Computed values

crystal & space group & case & experimental value & functional & heat of formation [eV atom⁻¹] \\
\hline
cubic perovskite RbUO3 & - & - & formation enthalpy = -1521 kJ/mol (298.15 K, solution calorimetry) & DFT (r2SCAN) & -3.18 \\
Zr2NbH6 & Immm & - & - & DFT (r2SCAN) & -0.50 \\
Pu3Co & No. 63 & NSP calculation & - & DFT (r2SCAN) & 0.80 \\
Zr2CoGe2 & No. 12 & - & - & DFT (r2SCAN) & -0.76 \\
GaVO4 & No. 63 & NSP calculation & - & DFT (r2SCAN) & -2.33 \\
LaFe4P12 & Im-3 & - & - & DFT (r2SCAN) & -0.56 \\
Ca2CoRu3B4 & C2 & - & - & DFT (r2SCAN) & -0.38 \\
YN & No. 194 & - & YN (fcc, Fm-3m): formation enthalpy = -71.5 kcal/mol (298 K) & r²SCAN+rVV10 & -1.91 \\
Zr2Ni17 & P63/mmc & - & - & DFT (r2SCAN) & -0.15 \\
Ag3TeS & No. 2 & - & - & r²SCAN+rVV10 & -0.03 \\
La2IrGe3 & No. 191 & - & - & DFT (r2SCAN) & -0.94 \\
LuRhGe2 & No. 63 & NSP calculation & - & r²SCAN+rVV10 & -0.73 \\
FeGaSi & Fddd & - & - & DFT (r2SCAN) & -0.06 \\
Mn4SnSb3 & P-6m2 & - & - & DFT (r2SCAN) & -0.18 \\
MnFeB2 & No. 26 & - & - & DFT (r2SCAN) & -0.37 \\
Y2WO6 & I-42m & - & Y2WO6 (P2/c): formation enthalpy = -2929 kJ/mol & DFT (r2SCAN) & -3.21 \\
PbSnTe2 & R-3m & - & - & rev-vdW-DF2 & -0.34 \\
V3Te2 & No. 139 & - & - & DFT (r2SCAN) & -0.26 \\
CsRbSe3 & No. 36 & - & - & r²SCAN+rVV10 & -0.99 \\
Sr4H7 & No. 6 & - & - & DFT (r2SCAN) & -0.61 \\
Ti2Zn2In & No. 139 & - & - & DFT (r2SCAN) & -0.24 \\
Li3FeIn2O6 & No. 12 & - & - & hybrid DFT (HSE06) & -1.78 \\
ordered CoGe0.5Si0.5 & No. 4 & - & - & DFT (r2SCAN) & -0.22 \\
Sc3As2 & Pnma & - & - & DFT (r2SCAN) & -1.31 \\